With vdW-DF-C09, we obtain for CaCl2 (space group R-3m) a shear modulus (Hill average) of 11.22 GPa, a Young's modulus (Hill average) of 28.85 GPa, an elastic constant C11 of 50.96 GPa, an elastic constant C12 of 18.24 GPa and an elastic constant C13 of 18.05 GPa.
With MACE-MPA-0 (machine-learned potential), we obtain for TiNbRu2 (space group P4/mmm) ((001) in-plane biaxial strain of +1%) a volume of 15 Å³/atom.
With GFN1-xTB (tight binding), we obtain for GaAl5P3As3 (space group Cm) a volume of 22 Å³/atom.
Calculations on ordered Ge1.5Si1.5N4 (space group Cc) ((001) in-plane biaxial strain of +2.4%, no out-of-plane cell relaxation) with DFT-PBE (remark: doubtful) yield a hole mass (harmonic mean over directions) of 1.330 m_e.
With revPBE, we obtain for Ga5AlP6 (space group P3m1) (+6.75% shear strain between [0001] and [1-100]) a mean electron effective mass of 0.40 m_e.
Calculations on In2Ga3AlSb6 (space group P3m1) (+0.5% biaxial strain in the (0001) plane) with DFT-r2SCAN yield a lattice constant a of 4.449 Å, a density of 5.294 g/cm³, a mean distance to the nearest neighbour of 2.697 Å, a shortest distance from Al to its first shell of neighbours of 2.676 Å and a longest distance from Al to its first shell of neighbours of 2.706 Å.
With DFT-PBE, we obtain for calcium metatantalate (space group P42/mnm) ((100) in-plane biaxial strain of +2.4%) a mean in-plane stress, positive in tension of 6.526 GPa.
With DFT-PBE, we obtain for rhombohedral lanthanum gallate a lattice constant a of 5.600 Å, a lattice constant c of 13.46 Å, a density of 6.992 g/cm³, a mean distance to the nearest neighbour of 2.087 Å, a shortest distance from O to its first shell of neighbours of 2.006 Å and a longest distance from O to its first shell of neighbours of 2.006 Å. When LaGaO3 (R-3c) is measured, a = 5.543, c = 13.437 Å (trigonal). When LaGaO3 (perovskite, Pnma) is measured, the density is 7.208 g/cm³ (from unit-cell volume).
With DFT-PBE, we obtain for beta-tin nitride (space group P63/m) a bulk modulus of 107 GPa. Experiment gives Sn3N4 (γ, spinel, Fd-3m) a bulk modulus of 149 GPa (equation of state).
Calculations on PbTiO3 (space group Amm2) with GW (G0W0@LDA) yield a theoretical band gap of 3.4 eV.
With DFT-PBE, we obtain for Ge2SSe3 (space group C2) a lowest optical phonon at the zone centre (negative if imaginary) of 47.95 cm⁻¹, a mean electronic relative permittivity of 6.764 and a long-wavelength refractive index (mean over directions) of 2.601.
With PET-MAD-S 1.6 (machine-learned potential), we obtain for TaWMoN3 (space group R3) ((0001) in-plane biaxial strain of +1.5%) a volume of 11 Å³/atom.
With PW91, we obtain for ordered Zr0.5Hf0.5N (space group P4/mmm) (remark: doubtful: it includes the strain energy of another functional's geometry) a formation energy of -1.8 eV/atom.
Calculations on LaMnSi2 (space group Cmcm) ((010) in-plane biaxial strain of +2%) with DFT-PBE yield a density of states within about 0.2 eV of the Fermi level of 0.496 states/eV per atom, a spin polarisation near the Fermi level of -27.02 % and a largest spin moment on one atom of 1.828 μB. Experiment gives LaMnSi2 (Cmcm) an ordered moment of 2.07 μB (for Mn, give or take 0.19, at 2 K, by neutron diffraction, on a powder).
With DFT-PBE, we obtain for cuprite (copper(I) oxide) ((110) in-plane biaxial strain of +0.8%) a lowest optical phonon at the zone centre (negative if imaginary) of 69.41 cm⁻¹.
Calculations on niobium phosphide (space group P63/mmc) (initial structure: wurtzite) with DFT-PBEsol yield a volume of 19 Å³/atom.
With PET-OMAD-S (machine-learned potential), we obtain for an isolated sheet of NbSSe (strained +1.5% along both in-plane axes) an energy relative to the unstrained cell of 4.750 meV/atom and a mean in-plane stress, positive in tension of 1.525 N/m.
Calculations on CoCuAl (space group Imma) (under 8 GPa pressure) with DFT-PBE yield a net magnetic moment of 0.3 μB/atom.
Calculations on ordered HgSe0.5Te0.5 (space group P-4m2) (uniaxial strain ∥ [001]: -3%) with AM05 yield an energy relative to the unstrained cell of 1.827 meV/atom and a uniaxial stress, positive in tension of -0.602 GPa.
With PET-OMAD-S (machine-learned potential), we obtain for Si2CGe (space group P-4m2) ((001) in-plane biaxial strain of +2%, no out-of-plane cell relaxation) a lowest optical phonon at the zone centre (negative if imaginary) of 174.4 cm⁻¹.
Calculations on La2RuAlO6 (space group P4/mmm) (under 12 GPa pressure) with PET-OMAD-S (machine-learned potential) yield a volume of 11 Å³/atom.
Calculations on a sheet of Bi3Sb3SeS2Te6 with HSE06@PBE (remark: doubtful) yield an ionization energy of 5.1 eV.
With RPBE, we obtain for InAlO3 (space group R32) a mean electron effective mass of 0.26 m_e.
Calculations on lithium tantalate (space group P21/c) with DFT-r2SCAN yield a volume of 12 Å³/atom. Experiment gives LiTaO3 (R3c) a volume of 10.57 Å³/atom (293 K, diffraction).